First-principles data

crystal & symmetry & experiment & functional & remark & highest phonon wavenumber at q = 0 (without LO–TO splitting) [cm^-1] \\
\hline
MgLa₂P₂ & P4/mbm & - & SevenNet-l3i5 (machine-learned potential) & without LO-TO splitting & 298 \\
Hf₂Pd₃In & P3̄m1 & - & GGA-PBEsol & without LO-TO splitting & 150 \\
Nb₃Ag₂ & I4/mmm & - & PET-MAD-S 1.6 (machine-learned potential) & without LO-TO splitting & 213 \\
AgAl₆ & R3̄m & - & EAM (force field) & without LO-TO splitting & 296 \\
MgGa₅ & C2/m & - & MACE-MPA-0 (machine-learned potential) & without LO-TO splitting & 200 \\
ScAgAs2 & P4/nmm & - & GGA-PBEsol & without LO-TO splitting & 222 \\
IrCu3 & R-3m & - & GGA-PBEsol & without LO-TO splitting & 261 \\
Mg₂Y₃ & P4/mmm & - & GGA-PBEsol & without LO-TO splitting & 230 \\
Cs₂NaScH₆ & Fm3̄m & - & GGA-PBEsol & without LO-TO splitting & 1311 \\
La₃Bi₂Te & Immm & - & PET-OMAD-S (machine-learned potential) & without LO-TO splitting & 124 \\
HfFe₂Ge & Fm3̄m & - & r²SCAN & without LO-TO splitting & 282 \\
RbGeVCl₆ & P312 & - & MACE-MPA-0+D3(BJ) (machine-learned potential) & without LO-TO splitting & 289 \\
Ga3Al2P4Sb & Imm2 & - & GGA-PBEsol & without LO-TO splitting & 437 \\
YMnAu₄ & P4/mmm & - & GGA-PBEsol & without LO-TO splitting & 186 \\
Ti₃PdNi₂ & P4/mmm & - & PET-OMat-S (machine-learned potential) & without LO-TO splitting & 243 \\
Ag₅In₄ & P1̄ & - & GGA-PBEsol & without LO-TO splitting & 150 \\
TaW₄Mo₅ & P4/mmm & - & GGA-PBEsol & without LO-TO splitting & 265 \\
Cd₄ZnSSe₄ & R3m & - & GGA-PBEsol & without LO-TO splitting & 280 \\
CaLaAgSe₃ & P2₁/m & - & MACE-MPA-0 (machine-learned potential) & without LO-TO splitting & 171 \\
YNi₂Zn₄ & P4₂/mnm & - & MACE-MPA-0 (machine-learned potential) & without LO-TO splitting & 227 \\
Mg₅Pd₄Sn & P4/mmm & - & SevenNet-l3i5 (machine-learned potential) & without LO-TO splitting & 262 \\
Ta4Pt5Zn & P4/mmm & - & PET-OMat-S (machine-learned potential) & without LO-TO splitting & 193 \\
CsCNSe & Pnma & highest zone-centre phonon 2057 cm⁻¹ (powder, Raman) & MACE-MPA-0 (machine-learned potential) & without LO-TO splitting & 2067 \\
Ti₂Ru₃Ni₂Al₃ & C2/m & - & MACE-MPA-0 (machine-learned potential) & without LO-TO splitting & 321 \\
Sc₂Ag₃Ga₂ & Cmmm & - & GGA-PBEsol & without LO-TO splitting & 279 \\
BaCuSi & P4/nmm & - & PET-OMAD-S (machine-learned potential) & without LO-TO splitting & 305 \\
KLiCu₂Cl₄ & I222 & - & GGA-PBEsol & without LO-TO splitting & 377 \\
Sc₄Ir₂Pt & R3̄m & - & PET-MAD-S 1.6 (machine-learned potential) & without LO-TO splitting & 274 \\
NiPS & P21/c & - & GGA-PBEsol & without LO-TO splitting & 421 \\
La₅Zn₄Al & P4/mmm & - & PET-OMat-S (machine-learned potential) & without LO-TO splitting & 201 \\
Y₃Pt₂Ga₄ & C2/m & - & PET-OMat-S (machine-learned potential) & without LO-TO splitting & 219 \\
Sc₂BiO₂ & I4/mmm & - & GGA-PBEsol & without LO-TO splitting & 586 \\